CdAs2O6 in P-31m, neutral oxygen self-interstitial (O_i), 27-atom cell by DFT-LDA (remark: doubtful) → calculated maximum bandgap in the neighbourhood of the Fermi energy 0.931 eV
Rb2Al2As2O7 in Imm2, nitrogen substituting for oxygen (NO) (3-fold site), 7.14% N by HSE06@PBE (remark: doubtful) → calculated maximum bandgap in the neighbourhood of the Fermi energy 2.592 eV
SnZrS4 in P3m1 by GGA-PBE → calculated maximum bandgap in the neighbourhood of the Fermi energy 0.897 eV, calculated gap between the highest occupied and lowest unoccupied levels 0.897 eV
hexagonal La2O3 by RPBE → calculated maximum bandgap in the neighbourhood of the Fermi energy 3.935 eV, calculated gap between the highest occupied and lowest unoccupied levels 3.935 eV [experimental value: band gap 5.4 eV (single crystal, optical absorption edge)]
GaAlN2 in Cm by PBE0@PBE → calculated maximum bandgap in the neighbourhood of the Fermi energy 4.943 eV, calculated gap between the highest occupied and lowest unoccupied levels 4.943 eV
ZnGaPS in R3m, neutral gallium vacancy (VGa), 28-atom cell by HSE → calculated maximum bandgap in the neighbourhood of the Fermi energy 1.269 eV, calculated gap between the highest occupied and lowest unoccupied levels 0.613 eV, total spin magnetic moment of the cell 3 Bohr magnetons, largest on-site spin moment 0.361 Bohr magnetons
Li6ZnO4 in P4_2/nmc by DFT-LDA → calculated maximum bandgap in the neighbourhood of the Fermi energy 3.631 eV, calculated gap between the highest occupied and lowest unoccupied levels 3.631 eV
Ge3N4 in I-43d by PBE0@PBE → calculated maximum bandgap in the neighbourhood of the Fermi energy 3.587 eV, calculated gap between the highest occupied and lowest unoccupied levels 3.587 eV